According to DD-RSH-CAM, a Pb substitutional on Ge in tetragonal Sn4GeTe5 (space group I4) (1 out of 4) has a calculated largest energy gap near the Fermi level of 0.652 eV and a calculated ε(lowest unoccupied) − ε(highest occupied) of 0.652 eV.

According to r²SCANh, a Br substitutional on O in cubic nickelous oxide (1 out of 16) (remark: not the ground state) has a calculated largest energy gap near the Fermi level of 1.381 eV, a net μ_spin per cell of 31 Bohr magnetons and a maximum spin magnetic moment on a single atom of 1.739 Bohr magnetons. Measurements on undoped NiO (rock salt, Fm-3m) find a band gap of 3.7 eV.

According to HSE06, a Mn substitutional on Cu in delafossite copper(I) gallium oxide (x_Mn = 7.69%) has a calculated largest energy gap near the Fermi level of 1.400 eV, a calculated ε(lowest unoccupied) − ε(highest occupied) of 0.436 eV, a net μ_spin per cell of 4 Bohr magnetons and a maximum spin magnetic moment on a single atom of 3.747 Bohr magnetons. When undoped CuGaO2 (R-3m) is measured, the band gap is 2.55 eV (powder, optical absorption).

At the HISS level, rhombohedral SbSeCl (space group R-3m) shows a calculated largest energy gap near the Fermi level of 1.495 eV and a calculated ε(lowest unoccupied) − ε(highest occupied) of 1.495 eV.

According to LDA, an I substitutional on S (site 1 of 2) in trigonal Zn3S2Te (space group P3m1) (x_I = 12.5%) has a calculated largest energy gap near the Fermi level of 0.223 eV and a calculated ε(lowest unoccupied) − ε(highest occupied) of 0.000 eV.

According to HSE06, orthorhombic BiLuO3 (space group Pnma) has a calculated largest energy gap near the Fermi level of 4.003 eV and a calculated ε(lowest unoccupied) − ε(highest occupied) of 4.003 eV.

According to HSE06, a neutral vacant Co site (8-fold site) in tetragonal Co5Ta4Sb5 (space group I-4) (cell size N_atoms = 28) has a calculated largest energy gap near the Fermi level of 1.021 eV and a calculated ε(lowest unoccupied) − ε(highest occupied) of 0.000 eV.

According to HSE06, a P substitutional on O in orthorhombic H2MnOCl2 (space group Pnma) (x_P = 12.5%) has a calculated largest energy gap near the Fermi level of 2.755 eV, a calculated ε(lowest unoccupied) − ε(highest occupied) of 2.755 eV and a net μ_spin per cell of 39 Bohr magnetons.

At the PBEsol level, monoclinic Zn3HgSe4 (space group Cm) shows a calculated largest energy gap near the Fermi level of 0.376 eV and a calculated ε(lowest unoccupied) − ε(highest occupied) of 0.376 eV.

At the HSE06 level, a Ba substitutional on Sr in antiferrodistortive strontium titanium trioxide (1 out of 8) shows a calculated largest energy gap near the Fermi level of 3.289 eV and a calculated ε(lowest unoccupied) − ε(highest occupied) of 3.289 eV. When undoped SrTiO3 (perovskite, I4/mcm) is measured, the band gap is 3.22 eV (single crystal, 8 K, photoluminescence).

According to r²SCAN+SOC, a Sb substitutional on Bi in half-Heusler BiNiSc (1 out of 8) has a calculated largest energy gap near the Fermi level of 0.222 eV and a calculated ε(lowest unoccupied) − ε(highest occupied) of 0.222 eV.

At the HSE06+D3(BJ) level, a S substitutional on Se (6-fold site) in rhombohedral Sb2Se2Te (space group R3m) (1 out of 14) shows a calculated largest energy gap near the Fermi level of 0.613 eV and a calculated ε(lowest unoccupied) − ε(highest occupied) of 0.613 eV.

At the TM level, a two-dimensional structure of hafnium(IV) sulfide shows a calculated largest energy gap near the Fermi level of 1.461 eV and a calculated ε(lowest unoccupied) − ε(highest occupied) of 1.461 eV.

At the PBE0 level, stannite-type SnHgCu2Te4 shows a calculated largest energy gap near the Fermi level of 1.047 eV and a calculated ε(lowest unoccupied) − ε(highest occupied) of 1.047 eV.

At the PBE0-1/3 level, an Au substitutional on Ag in rhombohedral AgNaC2N2 (space group R-3m) (1 out of 4) shows a calculated largest energy gap near the Fermi level of 4.967 eV and a calculated ε(lowest unoccupied) − ε(highest occupied) of 4.967 eV.

At the LDA level, trigonal Cd6S5Se (space group P31m) shows a calculated largest energy gap near the Fermi level of 0.782 eV and a calculated ε(lowest unoccupied) − ε(highest occupied) of 0.782 eV.

According to PBE0@PBE, an As substitutional on Se in a sheet of gallium monoselenide (1 out of 18) has a calculated largest energy gap near the Fermi level of 1.695 eV and a calculated ε(lowest unoccupied) − ε(highest occupied) of 1.312 eV.

At the GAM level, wurtz-stannite Cu2MgSiS4 shows a calculated largest energy gap near the Fermi level of 2.138 eV and a calculated ε(lowest unoccupied) − ε(highest occupied) of 2.138 eV. In experiments on it, the band gap is 3.2 eV (orthorhombic).

At the PBEsol level, SrCaZnP2 (space group Cmc21) shows a calculated largest energy gap near the Fermi level of 0.720 eV and a calculated ε(lowest unoccupied) − ε(highest occupied) of 0.720 eV.

According to HSE06, Se substituting for O in RbLiO (space group Pnma) (1 in 8) has a calculated largest energy gap near the Fermi level of 3.377 eV and a calculated ε(lowest unoccupied) − ε(highest occupied) of 3.377 eV.

According to HSE06, triclinic BiCu2KCl6 (space group P-1) has a calculated largest energy gap near the Fermi level of 3.455 eV and a calculated ε(lowest unoccupied) − ε(highest occupied) of 3.455 eV.

According to HSE06, a Cu substitutional on Zn (site 3 of 5) in monoclinic Zn5Be5S8Te2 (space group Cm) (1 out of 10) has a calculated largest energy gap near the Fermi level of 1.520 eV and a calculated ε(lowest unoccupied) − ε(highest occupied) of 0.000 eV.

At the optB88-vdW level, neutral antisite Si on the Hf sublattice (site 3 of 4) in trigonal HfSiC2 (space group P3m1) (cell size N_atoms = 48) shows a calculated largest energy gap near the Fermi level of 0.959 eV and a calculated ε(lowest unoccupied) − ε(highest occupied) of 0.959 eV.

At the DD-RSH-CAM level, a neutral native Sr interstitial in rhombohedral SnSr4O6 (space group R-3c) (cell size N_atoms = 44) shows a calculated largest energy gap near the Fermi level of 3.740 eV and a calculated ε(lowest unoccupied) − ε(highest occupied) of 3.740 eV.

According to RS-DDH, a Te substitutional on S in chalcopyrite silver indium disulfide (space group I-42d) (1 out of 16) has a calculated largest energy gap near the Fermi level of 1.481 eV and a calculated ε(lowest unoccupied) − ε(highest occupied) of 1.481 eV. In the lab, undoped AgInS2 (chalcopyrite, I-42d) shows a band gap of 1.9 eV (298 K, low-temperature form).

At the HSE06 level, orthorhombic Al2GaB2N5 (space group Imm2) shows a calculated largest energy gap near the Fermi level of 4.001 eV and a calculated ε(lowest unoccupied) − ε(highest occupied) of 4.001 eV.

At the r²SCAN0 level, orthorhombic Zn4Hg3CdTe8 (space group Pmm2) shows a calculated largest energy gap near the Fermi level of 1.875 eV and a calculated ε(lowest unoccupied) − ε(highest occupied) of 1.875 eV.

At the HSE06 level, a Se substitutional on O in tetragonal HgRb2O2 (space group I4/mmm) (1 out of 18) shows a calculated largest energy gap near the Fermi level of 3.514 eV and a calculated ε(lowest unoccupied) − ε(highest occupied) of 3.514 eV.

According to DD-r²SCANH, an Au substitutional on Ta in orthorhombic lanthanum orthotantalate (1 out of 4) has a calculated largest energy gap near the Fermi level of 3.626 eV and a calculated ε(lowest unoccupied) − ε(highest occupied) of 3.626 eV.

At the HISS level, an As substitutional on P (7-fold site) in hexagonal WNa6P4 (space group P6_3mc) (1 out of 16) shows a calculated largest energy gap near the Fermi level of 2.057 eV and a calculated ε(lowest unoccupied) − ε(highest occupied) of 2.057 eV.

According to PBE0, neutral antisite As on the In sublattice (site 5 of 6) in trigonal In6N4PAs (space group P3m1) (cell size N_atoms = 36) (remark: doubtful) has a calculated largest energy gap near the Fermi level of 0.481 eV, a calculated ε(lowest unoccupied) − ε(highest occupied) of 0.481 eV and a net μ_spin per cell of 0.000 Bohr magnetons.

According to optB88-vdW, Ti3Si5C8 (space group R3m) has a calculated largest energy gap near the Fermi level of 0.962 eV and a calculated ε(lowest unoccupied) − ε(highest occupied) of 0.962 eV.